In the lab, SiO2 (P3121) shows a volume of 12.62 Å³/atom (diffraction). Calculations on α-quartz SiO2 in P3121 with non-SCC DFTB (tight binding) yield an atomic volume of 12.3 Å³/atom.

Experimentally, CuC5N3H4S (P21) at ambient pressure has a volume of 12.08 Å³/atom (293 K, diffraction). With CHGNet 0.3.0+D3(BJ) (machine-learned potential), we obtain for CuC5N3H4S in No. 4 (external pressure of 2 GPa) an atomic volume of 9.6 Å³/atom.

With GGA-PBE, we obtain for Heusler MnCo2Ga in Fm-3m an atomic volume of 11.7 Å³/atom.

With GGA-PBEsol, we obtain for NiPtIr2Ge4 in No. 6 an atomic volume of 15.2 Å³/atom.

With GGA-PBE, we obtain for Pb2OF5 in No. 12 an atomic volume of 16.8 Å³/atom.

With GGA-PBE, we obtain for VZrC2 in No. 12 an atomic volume of 11.0 Å³/atom.

Calculations on ordered Mg0.5Zn0.5O in No. 115 (-1.2% isotropic strain within the (001) plane) with optB88-vdW yield an atomic volume of 12.2 Å³/atom.

With GGA-PBEsol, we obtain for Sc2YN3 in No. 12 an atomic volume of 12.2 Å³/atom.